Simulation summary

Formula; Space group; Case; Method; Remark; Result; measured
Ge₇Si; Pmm2; -; DFT (PBEsol); doubtful: the gap is so narrow that the bands may be crossed or inverted; calculated minimum direct band gap 0.309 eV; -
BaClF; P4/nmm; (001) biaxial strain, ε = +1.5%; DFT (PBE); -; calculated minimum direct band gap 5.459 eV; -
AgCu₂Ni₃Sn₂; Cmmm; (100) biaxial strain, ε = +0.8%; DFT (PBE); -; "unit-cell edge length a 7.861 angstrom; cell parameter along the b axis 14.79 angstrom; lattice parameter c 4.008 angstrom; D_calc 9.243 g/cm^3; mean nearest-neighbour distance 2.636 angstrom; smallest first-neighbour distance of tin 2.595 angstrom"; -
HNaO₆V₂; R3; -; vdW-DF-C09; -; calculated minimum direct band gap 2.210 eV; -
alpha-germanium monosulfide; Pnma; -; PET-OMAD-S (machine-learned potential); -; mean atomic volume 19.7 Å³ per atom; volume = 20.54 Å³/atom (diffraction)
In2NSb; P-4m2; -; DFT (PBEsol); without LO-TO splitting; ω_max(Γ) 397 cm^-1; -
Ga3Al3N5P; P3m1; -; DFT (PBE); -; "unit-cell edge length a 3.266 angstrom; lattice parameter c 16.19 angstrom; D_calc 4.342 g/cm^3; mean nearest-neighbour distance 1.975 angstrom"; -
YTe; P-6m2; -; PET-OMAD-S (machine-learned potential); -; mean atomic volume 28.3 Å³ per atom; YTe (Fm-3m): volume = 28.30 Å³/atom (diffraction)